Computed values

When RhNi2Cu2Al5 (space group P4mm) is calculated with DFT-LDA, the calculated band gap is 0.0 eV. When caesium manganese bromide (space group Pm-3m) is calculated with PET-OMat-S (machine-learned potential), the volume is 32 Å³/atom. Experiment gives CsMnBr3 (P63/mmc) a volume of 32.76 Å³/atom (diffraction). When LiMoPO (space group Pmma) (+2.4% biaxial strain in the (100) plane) is calculated with GGA-PBEsol, the calculated band gap is 0.0 eV. When ZrV2C (space group Cmcm) is calculated with PET-OMat-S (machine-learned potential), the energy of formation is -0.3 eV/atom. When manganese tetraboride (space group Immm) is calculated with r²SCAN, the density of states within about 0.2 eV of the Fermi level is 0.099 states/eV per atom, the spin polarisation near the Fermi level is -20.62 % and the largest spin moment on one atom is 0.712 μB. When W2Co3PtNi2 (space group Pmm2) (same cell size and shape as Fe2Co3PtNi2) is calculated with GGA-PBEsol, the elastic Debye temperature is 459.1 K. We ran r2SCAN+SOC on La3RhTe2 (space group I4/mmm) and found that its energy of formation is -1.4 eV/atom. We ran r2SCAN+D3(BJ) on C8H6I4 (space group P-1) (P = 3 GPa) and found that its lowest optical phonon at the zone centre (negative if imaginary) is 34.04 cm⁻¹. We ran r²SCAN on TiAu6Zn (space group P4/mmm) (remark: doubtful: it relaxed to a cell whose proportions differ from the given one's by over 8%) and found that its energy of formation is -0.2 eV/atom. We ran GGA-PBEsol on SrHOF (space group P63mc) and found that its mean electron mass is 0.49 m_e. We ran OFR2 on Y3AsS (space group P21/m) and found that its calculated band gap is 0.0 eV. When Mg5ZnSe3Te3 (space group P3m1) (biaxially strained by -0.75% in the (11-20) plane) is calculated with r²SCAN, the volume is 29 Å³/atom. When In2F3 (space group C2/m) is calculated with HSE06+BSE, the binding energy of the lowest direct exciton is 0.513 eV and the energy of the lowest bright exciton is 2.358 eV. We ran GGA-PBEsol on CoNi6Sb (space group P4/mmm) (biaxially strained by -0.5% in the (110) plane) and found that its density of states within about 0.2 eV of the Fermi level is 1.280 states/eV per atom, its spin polarisation near the Fermi level is -70.92 %, its largest spin moment on one atom is 1.820 μB, its energy relative to the unstrained cell is 0.665 meV/atom and its mean in-plane stress, positive in tension is -1.722 GPa. We ran MS0 on Ti5Ni3 (space group P4/mmm) and found that its density of states within about 0.2 eV of the Fermi level is 0.895 states/eV per atom. When BeAg2TiTe4 (space group Ama2) is calculated with HSE, the calculated band gap is 1.2 eV.